{"compound": "HfSiC₂", "space_group": "P3m1", "system": "+2.25% [11̄00]/[0001] shear strain", "method": "HSE06@PBE", "calculated electronic band gap [eV]": 1.85}
{"compound": "BaSrAsI", "space_group": "R3m", "method": "PET-OMAD-S (machine-learned potential)", "heat of formation [eV atom⁻¹]": -1.51}
{"compound": "PbMgSSe", "space_group": "P3m1", "method": "DFT (PBE)", "mh* (harmonic average over directions) [m0]": 0.625}
{"compound": "Cd₃S₃O₁₀", "space_group": "P2₁", "method": "DFT (PBEsol)", "mass density [g cm⁻³]": 4.606, "average nearest-neighbor distance ⟨dNN⟩ [Å]": 1.658, "length of lattice vector a [Å]": 8.149, "b [Å]": 5.191, "unit-cell parameter c [Å]": 10.70, "lattice angle β of the conventional cell [degrees]": 109.1}
{"compound": "Mg₃ZnO₄", "space_group": "Pm3̄m", "method": "MACE-MPA-0+D3(BJ) (machine-learned potential)", "relative energy vs. the R3m polymorph [meV atom⁻¹]": -70.19}
{"compound": "CGeSi₁₄", "space_group": "P4̄m2", "method": "GFN1-xTB (tight binding)", "cell volume per atom [Å3/atom]": 20.4}
{"compound": "Mg₂SSe", "space_group": "P4̄m2", "method": "DFT (PBE)", "wavenumber of the lowest-lying optical phonon at the Brillouin zone centre (negative if imaginary) [cm⁻¹]": 102.8, "mean electronic dielectric constant ε∞": 4.344, "directionally averaged long-wavelength refractive index": 2.084, "ne − no": 0.002}
{"compound": "TiNbGe₄", "space_group": "F222", "system": "P = 5 GPa", "method": "r2SCAN meta-GGA", "length of lattice vector a [Å]": 4.954, "b [Å]": 8.548, "unit-cell parameter c [Å]": 8.755, "mass density [g cm⁻³]": 7.728, "average nearest-neighbor distance ⟨dNN⟩ [Å]": 2.603, "shortest bond length from Ti to its first coordination sphere [Å]": 2.619}
{"compound": "Si₃Ge₃N₈", "space_group": "R3", "system": "under uniaxial strain of +4.5% in the [0001] direction, other dimensions fixed", "method": "MACE-MPA-0 (machine-learned potential)", "ΔE vs. the undeformed cell [meV atom⁻¹]": 26.15, "tension-positive uniaxial stress [GPa]": 16.47}
{"compound": "NbWSe₄", "system": "two-dimensional crystal", "method": "r2SCAN meta-GGA", "remark": "doubtful: it includes the strain energy of another functional's geometry", "heat of formation [eV atom⁻¹]": -0.77}
{"compound": "GeSnS₂Se₂", "system": "two-dimensional crystal", "method": "HSE06 hybrid DFT", "calculated electronic band gap [eV]": 1.12}
{"compound": "MoIrCoNi", "space_group": "Pmmm", "method": "DFT (PBEsol)", "DOS within ~0.2 eV of EF [states/eV per atom]": 1.092, "mean Fermi velocity ⟨vF⟩ [10⁵ m/s]": 2.418}
{"compound": "Ba₃SrNb₂O₉", "space_group": "P3̄m1", "system": "under uniaxial strain of +2% in the [0001] direction, other dimensions fixed", "method": "DFT (PBEsol)", "average nearest-neighbor distance ⟨dNN⟩ [Å]": 2.165, "shortest bond length from Sr to its first coordination sphere [Å]": 2.415, "longest Sr–neighbour distance in the first coordination sphere [Å]": 2.415}
{"compound": "cubic perovskite cesium lead fluoride", "system": "+1% [111] uniaxial strain", "experiment": "unstrained CsPbF3 (Pm-3m): volume 22.12 Å³/atom (diffraction)", "method": "PBE+D3(BJ)", "cell volume per atom [Å3/atom]": 23.5}
{"compound": "Ge₃Si", "space_group": "P4̄m2", "system": "+3% [100]/[001] shear strain", "method": "PET-OMat-S (machine-learned potential)", "wavenumber of the lowest-lying optical phonon at the Brillouin zone centre (negative if imaginary) [cm⁻¹]": 86.63}
{"compound": "Hf2W2C3", "space_group": "R-3m", "system": "+1% uniaxial strain along [0001]", "method": "DFT (PBE)", "⟨ε⊥⟩ [%]": -0.201}
{"compound": "α-germanium monosulfide", "experiment": "smallest direct gap 1.59 eV (single crystal, 295 K, photoreflectance)", "method": "GW (G0W0 from PBE)", "calculated direct band gap [eV]": 1.534}
{"compound": "wurtzite AlN", "space_group": "P63mc", "experiment": "band gap 6.1 eV", "method": "GW (G0W0 from PBE)", "calculated electronic band gap [eV]": 5.49}
{"compound": "BaSnZr2O6", "space_group": "Pmm2", "method": "PW91", "remark": "without LO-TO splitting", "highest Γ-point phonon frequency [cm⁻¹]": 691}
{"compound": "ZrSi₅N₈", "space_group": "R3̄m", "method": "DFT (PBEsol)", "remark": "without LO-TO splitting", "highest Γ-point phonon frequency [cm⁻¹]": 926}
{"compound": "NiO", "space_group": "Fm-3m", "experiment": "ordered moment 1.8 μB (rock salt, for Ni, approximate)", "method": "r2SCAN meta-GGA", "remark": "not the ground state; doubtful", "max. atomic spin moment ms [μ_B]": 1.694}
{"compound": "Ba₂SbNbS₆", "space_group": "P3̄m1", "method": "DFT (PBEsol)", "remark": "doubtful: the gap is so narrow that the bands may be crossed or inverted", "calculated electronic band gap [eV]": 0.02}
{"compound": "Pb₂ZrSnO₆", "space_group": "I4/m", "system": "P = 16 GPa", "method": "DFT (PBEsol)", "change in cell volume [%]": -7.886}
{"compound": "lanthanum aluminate (LaAlO₃)", "space_group": "P3m1", "experiment": "LaAlO3 (Pm-3m): volume 11.08 Å³/atom (diffraction)", "method": "SevenNet-l3i5 (machine-learned potential)", "cell volume per atom [Å3/atom]": 13.8}
{"compound": "α-PbO2-type tin dioxide", "space_group": "Pbcn", "system": "ε_biax = +2% in the (010) plane, all other strains zero", "experiment": "SnO2 (Pbcn): band gap 3.74 eV (film, optical transmission)", "method": "HSE06@PBE", "calculated electronic band gap [eV]": 2.49}
{"compound": "zirconia (ZrO₂)", "space_group": "Pbca", "experiment": "ZrO2 (P21/c): band gap 5.5 eV", "method": "HSEsol", "calculated electronic band gap [eV]": 5.41}
{"compound": "strontium germanate (SrGeO₃)", "space_group": "R32", "system": "P = 10 GPa", "method": "MACE-MPA-0 (machine-learned potential)", "remark": "without LO-TO splitting", "highest Γ-point phonon frequency [cm⁻¹]": 764}
{"compound": "8H-silicon carbide", "space_group": "P6₃mc", "system": "-0.75% (0001) biaxial strain", "experiment": "unstrained SiC (8-layer polytype, P63mc): volume 10.34 Å³/atom (diffraction)", "method": "CHGNet 0.3.0 (machine-learned potential)", "cell volume per atom [Å3/atom]": 10.4}
{"compound": "PbZnNCl", "space_group": "P3m1", "system": "-1.5% (0001) biaxial strain", "method": "HSE06@PBE", "calculated direct band gap [eV]": 2.703}
{"compound": "Co₃Sn₃Si", "space_group": "Cm", "method": "r2SCAN meta-GGA", "average first-shell bond length around the Co site [Å]": 2.580}
{"compound": "spinel zirconium(IV) nitride", "method": "DFT (PBE)", "νH": 0.317, "longitudinal acoustic velocity (polycrystalline average) [km s⁻¹]": 7.463, "vt (polycrystal) [km s⁻¹]": 3.861, "Debye temperature ΘD from the average sound velocity [K]": 537.4}
{"compound": "Pt₂NI", "space_group": "P4̄m2", "method": "MACE-MPA-0 (machine-learned potential)", "wavenumber of the lowest-lying optical phonon at the Brillouin zone centre (negative if imaginary) [cm⁻¹]": 50.85}